Calculated properties

formula & space group & theory & remark & highest Γ-point phonon frequency [cm^-1] & expt. \\
\hline
monoclinic CoCu & C2/m & MEAM (force field) & without LO-TO splitting & 238 & - \\
orthorhombic Ag$_{2}$Cl$_{5}$Na$_{3}$ & Immm & PBEsol & without LO-TO splitting & 215 & - \\
rhombohedral AsGaInN & R3m & PET-OMat-S (machine-learned potential) & without LO-TO splitting & 487 & - \\
SnSiC2 & P3m1 & PBE & without LO-TO splitting & 826 & - \\
orthorhombic Al$_{2}$AsGa$_{3}$Sb$_{4}$ & Imm2 & PET-OMAD-S (machine-learned potential) & without LO-TO splitting & 336 & - \\
rhombohedral AgAl$_{2}$Cu & R3m & PBE & without LO-TO splitting & 324 & - \\
orthorhombic ordered Hf$_{0.5}$Ti$_{0.5}$Si$_{2}$ & Amm2 & PET-MAD-S 1.6 (machine-learned potential) & without LO-TO splitting & 459 & - \\
trigonal CdHgSeTe & P3m1 & Stillinger-Weber (force field) & without LO-TO splitting & 223 & - \\
ZnSnO3 & C2/m & MACE-MPA-0 (machine-learned potential) & without LO-TO splitting & 630 & - \\
hexagonal boron nitride & P-6m2 & rev-vdW-DF2 & without LO-TO splitting & 1345 & BN (hexagonal, AA' stacking, P63/mmc): highest zone-centre phonon = 1367 cm⁻¹ (infrared spectroscopy) \\
CoCuAl2 & Pmn21 & PET-OMat-S (machine-learned potential) & without LO-TO splitting & 369 & - \\
InGa3Se2S2 & Pm & SevenNet-0+D3(BJ) (machine-learned potential) & without LO-TO splitting & 302 & - \\
rhombohedral CdInO$_{4}$Sc & R3m & SevenNet-l3i5+D3(BJ) (machine-learned potential) & without LO-TO splitting & 577 & - \\
Al3P2As & P3m1 & PBEsol & without LO-TO splitting & 434 & - \\
PbSiN2 & P3m1 & PET-OMat-S+D3(BJ) (machine-learned potential) & without LO-TO splitting & 919 & - \\
TaWMo2 & Cmm2 & r2SCAN & without LO-TO splitting & 250 & - \\
rhombohedral C$_{4}$NbSi$_{3}$ & R3m & PBEsol & without LO-TO splitting & 820 & - \\
GaBP2 & R3m & LDA & without LO-TO splitting & 730 & - \\
orthorhombic ordered Sc$_{0.5}$In$_{0.5}$N & Pmmn & PBE & without LO-TO splitting & 550 & - \\
Cd3SSeTe & #8 & PBE & without LO-TO splitting & 249 & - \\
trigonal Cd$_{2}$S$_{3}$TeZn$_{2}$ & P3m1 & PBEsol & without LO-TO splitting & 321 & - \\
orthorhombic AlAsBa$_{2}$ & Amm2 & PBE & without LO-TO splitting & 232 & - \\
monoclinic Al$_{2}$CoNi & P2$_{1}$ & MEAM (force field) & without LO-TO splitting & 448 & - \\
trigonal SSeTeZn$_{3}$ & P3m1 & Stillinger-Weber (force field) & without LO-TO splitting & 422 & - \\